First-principles data

* TiSi$_{3}$C$_{3}$Sn in P3m1: r2SCAN+rVV10 formation energy 0.29 eV per atom
* MgGd$_{4}$Co in F$\bar{4}$3m: PBE+U formation energy -0.11 eV per atom
* SrAl$_{2}$ZrO$_{6}$ in Imm2: LDA (remark: doubtful: it includes the strain energy of another functional's geometry) formation energy -3.59 eV per atom
* Co2Pd2SiGe in P-6m2: PET-OMat-S (machine-learned potential) (remark: not the ground state) formation energy -0.19 eV per atom
* rock-salt TiN in Fm$\bar{3}$m: PBE (remark: doubtful) formation energy -1.70 eV per atom [experiment: formation enthalpy -338.1 kJ/mol, or -1.752 eV/atom (298 K)]
* AlB$_{3}$N$_{4}$ in P$\bar{6}$m2: LDA formation energy -1.04 eV per atom
* Cd$_{5}$SSe$_{4}$ in R3m: PBE (remark: doubtful: it includes the strain energy of another functional's geometry) formation energy -0.63 eV per atom
* cubic BaBiO$_{3}$ in Fm$\bar{3}$m: rev-vdW-DF2 (remark: doubtful: it includes the strain energy of another functional's geometry) formation energy -2.02 eV per atom
* YbZrWO$_{6}$ in P4mm: r2SCAN (remark: doubtful: it includes the strain energy of another functional's geometry) formation energy -3.15 eV per atom
* La$_{2}$ScGaO$_{6}$ in P4/mmm: PBEsol formation energy -3.08 eV per atom
* Hf$_{2}$ZrWN$_{4}$ in P2/m: PET-OMat-S (machine-learned potential) formation energy -1.35 eV per atom
* Si$_{3}$SnC$_{2}$ in P321: r2SCAN formation energy 0.31 eV per atom
* AgAuReCl$_{6}$ in R3: rev-vdW-DF2 formation energy -0.52 eV per atom
* Ga$_{5}$P$_{3}$As$_{2}$ in I$\bar{4}$m2: PBE+D3 (remark: doubtful: it includes the strain energy of another functional's geometry) formation energy -0.39 eV per atom
* Zn$_{2}$SeO in P3m1: MACE-MPA-0 (machine-learned potential) formation energy -0.95 eV per atom
* Cs6OBr4 in R-3c: revTPSS (remark: doubtful: it includes the strain energy of another functional's geometry) formation energy -1.69 eV per atom
* ε-Co$_{3}$N: RPBE (remark: doubtful: it includes the strain energy of another functional's geometry) formation energy 0.16 eV per atom
* Sn$_{5}$S$_{2}$Se$_{3}$ in R$\bar{3}$m: r2SCAN+rVV10 (remark: doubtful: it includes the strain energy of another functional's geometry) formation energy -0.46 eV per atom
* CeCuSiH in P-3m1: SevenNet-l3i5+D3(BJ) (machine-learned potential) formation energy -0.54 eV per atom
* CuSiO$_{3}$ in Imm2: r2SCAN formation energy -1.87 eV per atom
* W$_{3}$TaGeSi$_{7}$ in Cm: PBEsol formation energy -0.42 eV per atom
* NaLaHf$_{2}$Te$_{6}$ in Amm2: RPBE (remark: doubtful: it includes the strain energy of another functional's geometry) formation energy -0.80 eV per atom
* Sn$_{3}$Si$_{2}$Ge$_{5}$ in R3m: MACE-MPA-0 (machine-learned potential) formation energy 0.07 eV per atom
* MgSeO in R3: PBE+D3(BJ) formation energy -1.43 eV per atom